When Pr₂Co₃Al₉ (Cmcm, no. 63) is calculated with r²SCAN, the mean atomic volume is 16 A^3/atom.

When ordered MgSe₀.₅S₀.₅ (R-3m, no. 166) is calculated with r²SCAN, the heat of formation is -1.6 eV per atom.

We ran r²SCAN on CaCo2Si2 (I4/mmm) and found that its r2SCAN resistivity of a square wire of width 8 nm at room temperature is 21.2 μΩ·cm.

We ran rev-vdW-DF2 on OF₂ (Aea2, no. 41) and found that its heat of formation is 0.0 eV per atom.

We ran r²SCAN on Cs₃As₇ (Cmc2₁, no. 36) and found that its mean atomic volume is 42 A^3/atom. Experimentally, Cs3As7 (Pbca) has a volume of 36.98 Å³/atom (diffraction).

When La₂MgHfO₆ (P2₁/c, no. 14) is calculated with HSE06, the computed energy band gap is 6.2 eV.

We ran HSE06 on Si₂Te₃ (C2/m, no. 12) and found that its computed direct gap Eg^dir is 2.53 eV, its D_calc is 3.72 g/cc and its ΔE vs. competing phases is 25 meV per atom. Measurements on Si2Te3 (hexagonal, P-31c) find a band gap of 1.89 eV and a density of 4.5 g/cm³.

We ran r²SCAN on the (211) surface of BaPd2O3 (I41/amd) and found that its surface energy per unit area is 1.2 J/m2.

When an AgMgBeAlTe₄(110) slab (Pc, no. 7) is calculated with r²SCAN, the surface energy per unit area is 0.3 J/m2.

When SrCu₂O₃ (Cmmm, no. 65) is calculated with derived from displacements and Berry phases for the dielectric response (r2SCAN+U+rVV10), the wavenumber of the lowest infrared-active vibration is 128 1/cm.

When CoRuPS (Pmn21) is calculated with r²SCAN, the bulk elastic modulus is 141 GPa.

When Mg3Cu8Sn (R3m) is calculated with r²SCAN, the mean atomic volume is 14 A^3/atom.

When Li₆GeSbSeS (I4mm, no. 107) is calculated with vdW-DF3-opt2, the magnetization M is 0.0 μ_B/atom.

When GeSb₂Te (R3m, no. 160) is calculated with HSE06, the computed direct gap Eg^dir is 0.90 eV.

We ran r2SCAN+rVV10 on KSb₃S₅ (P2₁/c, no. 14) and found that its shear modulus μ is 11 GPa and its Young's modulus (Y) is 28 GPa.

When Tl₂In₄GeSe₈ (P4, no. 75) is calculated with r2SCAN+rVV10, the computed energy band gap is 1.6 eV.

When Li₂CdCl₄ (P4₁22, no. 91) (temperature: 600, bands: hse06, carriers: electrons, doping: 19) is calculated with AMSET without the carriers' screening of phonons (r2SCAN's bands fitted to HSE06's, with spin-orbit coupling), the Seebeck coefficient calculated with AMSET at 600 K and an electron concentration of 10¹⁹ cm⁻³ is -296 μV/K.

We ran r²SCAN on Ta3SbS6 (P-62m) and found that its magnetization M is 0.0 μ_B/atom.

When Zr₃AlC (Cmcm, no. 63) is calculated with linear response in r2SCAN, the electron-phonon coupling strength is 0.41.

We ran Meep, on r2SCAN with the gap of HSE06 on FeCo4RuBe24Al4Si2 (P3m1) and found that its extinction ratio of the wire-grid polariser at a wavelength of 365 nm is 61.7 dB and its WGP transmittance at 365 nm is 57 %.

We ran r2SCAN+rVV10 on Li7Cu3AlGe4 (P-43m) and found that its difference in %R between polarizations (λ = 633 nm) is 0 points and its red-green coordinate a* minus yellow-blue coordinate b* is 37.

We ran r2SCAN+D4 on alpha-V₂O₅ (Pmmn, no. 59) and found that its D_calc is 3.46 g/cc and its ΔE vs. competing phases is 14 meV per atom. Experiment gives it a density of 3.36 g/cm³ (shcherbinaite, synthetic).

We ran r²SCAN on a CaRhIr(101) slab (P4₁22, no. 91) and found that its work function is 2.6 eV.

When Zn₃InPSe₃ (R3m, no. 160) is calculated with r2SCAN+rVV10, the mean atomic volume is 23 A^3/atom.

We ran r2SCAN+DMFT at 600 K, paramagnetic on CuPdO2 (Pmmm) (double counting: following, kelvin: 600) and found that its DMFT long-time local moment along one axis in the paramagnetic state, maximum over sites is 0.83 μ_B.

We ran r²SCAN on MnNiAl2 (P4/mmm) and found that its magnetization M is 0.0 μ_B/atom. When Ni0.5Mn0.5Al (alloy, Pm-3m) is measured, the saturation moment per atom is 0.385 μB (4 K, vibrating sample magnetometry).

When Na₄Li₂GeSbS₂ (I4/mmm, no. 139) is calculated with r2SCAN, from the optical spectrum, the Drude plasma frequency is 4.67 eV.

We ran r²SCAN on a Zn₄Si₁₀O₂₃F₂(201) slab (C2, no. 5) and found that its surface energy per unit area is 0.9 J/m2.

When a TlHg₃Cd₃SnSb₃Se₁₂(0001) slab (R3, no. 146) is calculated with r2SCAN+rVV10, the surface energy per unit area is 0.5 J/m2.

When SiO₂ (Ama2, no. 40) is calculated with r2SCAN, for one domain at 0 K, the magnitude of d33 along [001] is 0.2 pC/N.

We ran r²SCAN on PtGa (P2₁3, no. 198) and found that its mean atomic volume is 15 A^3/atom.

When LaCu₂O₄ (Cmmm, no. 65) is calculated with r²SCAN, the heat of formation is -1.8 eV per atom.